First-principles data

r²SCAN+U predicts that La3Bi5O12 (lanthanum bismuth oxide) in P-1 has a net magnetic moment μ of 0.0 μ_B/atom. r²SCAN+rVV10 predicts that the neutral Cu vacancy in CuAu2NbSe4 (copper gold niobium selenide) in P-42m has a vacancy-induced change in total magnetic moment of 0.00 μ_B. Experiment gives AgBiS2 (P-3m1) a volume of 22.79 Å³/atom (diffraction). r²SCAN+rVV10 gives silver bismuth sulfide in Fd-3m a cell volume per atom of 22 Å³/atom. r2SCAN gives Cs2NaGdHF5 in Amm2 a crystal density of 4.75 g/cm^3, a signed distance to the hull of all other phases (positive above) of 19 meV atom⁻¹ and an E_coh of 4.34 eV atom⁻¹. r²SCAN+rVV10 gives a (0 0 1) slab of MoB2O6 in P21 an ionization potential of 9.3 eV. r2SCAN predicts that Nb8O in Fmmm has a net magnetic moment μ of 0.0 μ_B/atom. r2SCAN gives Sr3Ni2O6 (strontium nickel oxide) in R-3c a bulk elastic modulus of 129 GPa. HSE06 predicts that CaMgAl4O8 in P21/m (remark: without LO-TO splitting) has a highest-frequency Γ mode without LO–TO splitting of 815 1/cm. HSE06 predicts that Cr2(TeO3)3 in P-3c1 has a calculated energy gap including spin-orbit interaction of 3.50 eV. r²SCAN+rVV10 gives CsOH·3H2O in P21/c a crystal density of 2.78 g/cm^3, a signed distance to the hull of all other phases (positive above) of -7 meV atom⁻¹ and an E_coh of 3.60 eV atom⁻¹. r2SCAN predicts that a (1 0 1) slab of ZnIn2GeN4 in I-42m has an E_surf of 1.9 J/m². In the lab, OsSi (P213) shows a formation enthalpy of -65.2 kJ/mol (298 K). r2SCAN gives osmium monosilicide in Pm-3m a formation enthalpy of -0.3 eV atom⁻¹. r2SCAN predicts that Ti17Ir18Si in P4/mmm has a cell volume per atom of 15 Å³/atom. r2SCAN predicts that the Y-Pd-Ag compound Y3PdAg in R3 has a highest magnetic moment on any atom of 0.06 μ_B, a saturation magnetization of 0.02 T and an absolute value of the spin polarization at EF of 1 %. r²SCAN+D4 gives cadmium fluorosulfate in P-3 a cell volume per atom of 15 Å³/atom. r2SCAN predicts that Li7AgCo8C32O32 in Cm has a formation enthalpy of -0.8 eV atom⁻¹. r2SCAN predicts that a (0 0 1) slab of Al5Mo7N14 (aluminum molybdenum nitride) in Cm has an E_surf of 2.2 J/m². r2SCAN predicts that the Pt-Cu-In compound Pt2CuIn in P4/mmm has a formation enthalpy of -0.4 eV atom⁻¹. band alignment in G0W0 (on r²SCAN's bands) gives a (10-10) slab of beryllium polonide in P63mc a G0W0 ionization potential of 5.60 eV and an E_vac − E_CBM (G_0W_0) of 2.82 eV. G0W0@r²SCAN gives (H3O)Ti2O3(HF)F3·2H2O in P-1 a calculated G₀W₀ gap of 5.28 eV. r2SCAN predicts that a (2 0 1) slab of FeCoSi2 (iron cobalt silicide) in P21 has a work function of 5.0 eV. HSE06 gives AcCu7In6O14 in R-3 a calculated band gap of 1.9 eV. r2SCAN predicts that a (1 0 0) slab of Zn4Ta2O9 (zinc tantalum oxide) in C2/c has an E_surf of 0.7 J/m². r2SCAN gives BaNb2CO3 in I4/mmm a net magnetic moment μ of 0.0 μ_B/atom.